Simulation summary

CaPbSe2 (space group No. 166) by PBEsol → volume 27 Å3/atom
zinc-blende GaAs (space group F-43m) by PBE → volume 24 Å3/atom; vs observed: volume = 22.59 Å³/atom (diffraction)
Nb2MoGeSi5 (space group Cm) by PBEsol → volume 14 Å3/atom
YSc2N3 (space group C2/m), -0.75% uniaxial strain along [010] by PET-OMat-S (machine-learned potential) → volume 13 Å3/atom
ThGa12 (space group No. 225) by r2SCAN+SOC → volume 22 Å3/atom
ordered In0.75Ga0.25P0.25As0.75 (space group No. 6), (100) in-plane biaxial strain of -1.2% by PBEsol → volume 26 Å3/atom
PbTi2HfS6 (space group No. 123) by PBEsol → volume 19 Å3/atom
Sr2ZrSnO6 (space group No. 83), (110) in-plane biaxial strain of -0.5% by PBEsol → volume 13 Å3/atom
Li3Cd (space group No. 225) by revPBE+D3(BJ) → volume 16 Å3/atom
zinc-blende AlAs (space group F-43m), -0.5% biaxial strain in the (001) plane by PBEsol → volume 23 Å3/atom; vs observed: unstrained AlAs (F-43m): volume = 22.67 Å³/atom (diffraction)
Pd3Cu3Sn2 (space group No. 166), at p = 16 GPa by PBE → volume 14 Å3/atom
rutile SnO2 by rigid-ion Morse (force field) → volume 12 Å3/atom; vs observed: volume = 11.97 Å³/atom (diffraction)
In2Ga4As5Sb (space group No. 156) by PBEsol → volume 26 Å3/atom
AuSrH3 (space group No. 221) by PET-OMat-S (machine-learned potential) → volume 12 Å3/atom
ordered Hf0.25Zr0.5Ti0.25O2 (space group No. 6), (001) in-plane biaxial strain of +3% by PBEsol → volume 20 Å3/atom
Al3GaN4 (space group P3m1) by PBEsol → volume 11 Å3/atom
orthorhombic LaCrO3, nonmagnetic calculation by PBE → volume 12 Å3/atom; vs observed: LaCrO3 (Pnma): volume = 11.71 Å³/atom (diffraction)
AgLaTiO4 (space group I4mm) by SevenNet-l3i5 (machine-learned potential) → volume 13 Å3/atom; vs observed: AgLaTiO4 (P4/nmm): volume = 13.31 Å³/atom (diffraction)
Al5AsSb4 (space group R3m) by PET-OMAD-S (machine-learned potential) → volume 28 Å3/atom
Y3AlAs4 (space group No. 156), at p = 8 GPa by PET-OMAD-S (machine-learned potential) (remark: doubtful: the cell's symmetry or starting geometry may have kept it from a lower structure) → volume 25 Å3/atom
In2Ga3As5 (space group I-4m2), +2.25% uniaxial strain along [110] by MACE-MPA-0 (machine-learned potential) → volume 26 Å3/atom
EuPdCd4 (space group No. 63) by PBE+U → volume 25 Å3/atom
cubic KGeI3 by PET-MAD-S 1.6 (machine-learned potential) → volume 41 Å3/atom
YI3 (space group No. 12) by LDA → volume 39 Å3/atom; vs observed: YI3 (R-3): volume = 42.23 Å³/atom (293 K, diffraction)
ordered CdS0.5Se0.5 (space group No. 156), at p = 0.5 GPa by PBEsol → volume 26 Å3/atom
Cr3Fe3Sn2 (space group No. 38) by PBEsol → volume 13 Å3/atom
ScRh3Co3P4 (space group No. 6), [010] axis strained uniaxially by -3.6% by PET-OMat-S (machine-learned potential) → volume 13 Å3/atom
WVO4 (space group No. 14), (010) in-plane biaxial strain of +1.6% by PET-OMat-S (machine-learned potential) → volume 12 Å3/atom
orthorhombic tridymite (SiO2) (space group No. 20) by PBE → volume 16 Å3/atom; vs observed: volume = 15.08 Å³/atom (diffraction)
Ba2PbHf3O9 (space group No. 123) by PBE → volume 15 Å3/atom
ordered SnS0.5Se0.5 (space group No. 31), at p = 4 GPa by rVV10 → volume 25 Å3/atom
HfCoGa (space group No. 189), (10-10) in-plane biaxial strain of -3% by SevenNet-l3i5 (machine-learned potential) → volume 15 Å3/atom